Ta4Mo3 (R3m)
functional: EAM (force field)
G_VRH: 87.32 GPa
Young's modulus (Voigt–Reuss–Hill average): 231.3 GPa
energy relative to the C2/m phase: -11.77 meV atom⁻¹
VRH Poisson's ratio: 0.325
polycrystalline longitudinal sound velocity: 4.860 km s⁻¹
polycrystalline shear wave velocity: 2.476 km s⁻¹

orthorhombic Ca2Zn6SiGe (No. 38)
functional: DFT (LDA)
electronic density of states near the Fermi level (within about 0.2 eV): 0.255 states/eV per atom

tetragonal CrCo3 (No. 139), (001)-plane biaxial strain: +1%, cell clamped out of plane
functional: DFT-PBEsol
remark: doubtful
electronic density of states near the Fermi level (within about 0.2 eV): 1.242 states/eV per atom
average Fermi velocity: 2.488 10⁵ m/s
spin polarization near EF: -31.66 %
largest local magnetic moment (spin contribution): 1.037 Bohr magnetons
energy relative to the unstrained structure: 3.225 meV atom⁻¹
mean in-plane normal stress in the tension-positive convention: 4.965 GPa

epsilon-dititanium nitride (No. 136)
functional: mBEEF
E_form: -1.38 eV atom⁻¹
experiment: formation enthalpy = -397.4 kJ/mol (handbook value quoted as experimental)

monoclinic Ba2Ir2Al7Tl (No. 10)
functional: DFT-PBEsol
E_form: -0.41 eV atom⁻¹

triclinic C19Cr2Fe3O19Sb2 (No. 2)
functional: DFT-HSE06
theoretical minimum direct energy gap: 2.794 eV

Pt3PdSe8 (R-3m)
functional: HSE06+D3(BJ)
remark: doubtful: it includes the strain energy of another functional's geometry
E_form: -0.38 eV atom⁻¹

MgSn5Se6 (C2/m), +3.6% shear strain between [100] and [010]
functional: DFT-HSE06
theoretical minimum direct energy gap: 0.645 eV
energy relative to the unstrained structure: 2.241 meV atom⁻¹
stress in shear: 0.797 GPa

ZrS3 (P21/m), -2.25% uniaxial strain along [001], other dimensions held
functional: SCAN0
theoretical energy gap: 2.94 eV
experiment: unstrained ZrS3 (monoclinic, P21/m): optical gap = 2.17 eV (single crystal, optical transmission)

orthorhombic osmium tetrachloride (No. 65), (001)-plane biaxial strain: +2%, cell clamped out of plane
functional: HSE06+D3
largest local magnetic moment (spin contribution): 1.477 Bohr magnetons
energy relative to the unstrained structure: 0.540 meV atom⁻¹
mean in-plane normal stress in the tension-positive convention: 0.327 GPa

cubic Cs2LiBiCl6 (No. 225)
functional: r2SCANh
theoretical energy gap: 4.66 eV

Sr2NiTaO6 (Fm-3m), no spin
functional: r2SCAN+rVV10
electronic density of states near the Fermi level (within about 0.4 eV): 0.297 states/eV per atom

rhombohedral zinc aluminum selenide (No. 166), +2% biaxial strain parallel to (0001)
functional: r2SCAN+D4
theoretical minimum direct energy gap: 1.627 eV
experiment: unstrained ZnAl2Se4 (I-4): band gap = 3.52 eV (13 K, optical energy gap)

tetragonal lead orthogermanate (No. 139)
functional: MS0
remark: doubtful
hole effective mass (harmonic mean over directions): 0.879 m_e

Pb5Mg2Se2Te5 (R3m), +0.5% biaxial strain in the (0001) plane
functional: BLYP
theoretical energy gap: 0.62 eV

tetragonal FeTi2Ge2 (No. 127)
functional: GAM
remark: doubtful: it relaxed to a cell whose proportions differ from the given one's by over 8%
E_form: -0.42 eV atom⁻¹

Cr2Se2ClI (Pmm2), +3% biaxial strain in the (001) plane, other dimensions held
functional: r2SCAN+rVV10
average nearest-neighbor distance: 2.530 Å
shortest I–neighbor distance in the first coordination shell: 2.708 Å
largest I–ligand distance in the first coordination shell: 2.708 Å

hexagonal Zr2Rh2GaAl (No. 187)
functional: MACE-MPA-0 (machine-learned potential)
B0: 143 GPa

orthorhombic Ca2MgRu2 (No. 71)
functional: DFT-HSE06
remark: without LO-TO splitting
highest Γ-point phonon frequency: 322 cm⁻¹

monoclinic Ba4PtAg (No. 12)
functional: DFT-r2SCAN
electronic density of states near the Fermi level (within about 0.2 eV): 0.748 states/eV per atom

Hf4MoC2N3 (I4mm)
functional: AM05
theoretical energy gap: 0.00 eV

PbBiAsO5 (P-1)
functional: DFT-PBEsol
average volume per atom: 16.0 Å^3/atom

hexagonal Ge3SiC4 (No. 187), under uniaxial strain of -1% in the [11-20] direction
functional: r2SCAN+rVV10
average transverse strain: 0.179 %

cubic HfAg4Zn (No. 216)
functional: DFT-HSE06
electronic density of states near the Fermi level (within about 0.2 eV): 0.201 states/eV per atom

wurtzite ZnS (P63mc), +2.4% shear strain between [1-100] and [11-20]
functional: DFT-PBEsol
theoretical energy gap: 2.10 eV
experiment: unstrained ZnS (2H, P63mc): band gap = 3.91 eV (2 K, gap at Gamma)

orthorhombic In3Al2B3P8 (No. 16), +2% biaxial strain parallel to (010)
functional: DFT-PBEsol
remark: doubtful
me*: 0.34 m_e

rhombohedral Cd4Mg3S2Se5 (No. 160)
functional: vdW-DF3-opt1
average volume per atom: 20.9 Å^3/atom

hexagonal Ba2TlPCl2 (No. 187)
functional: GW (G0W0@PBE)
theoretical energy gap: 1.44 eV

trigonal IrC6N6H3 (No. 162)
functional: DD-RSH-CAM
theoretical minimum direct energy gap: 9.300 eV

trigonal Sn5SiGe6 (No. 156), -1% biaxial strain parallel to (0001)
functional: AM05
average volume per atom: 27.3 Å^3/atom

tetragonal Ta2Co (No. 140)
functional: DFT-HSE06
remark: doubtful: the average over energy may be far from the value at the Fermi level itself, and can even change the other way
electronic density of states near the Fermi level (within about 0.2 eV): 0.586 states/eV per atom

orthorhombic TaWMo4CuIr (No. 25), +2% biaxial strain parallel to (010)
functional: DFT-PBEsol
energy relative to the unstrained structure: 19.81 meV atom⁻¹
mean in-plane normal stress in the tension-positive convention: 10.19 GPa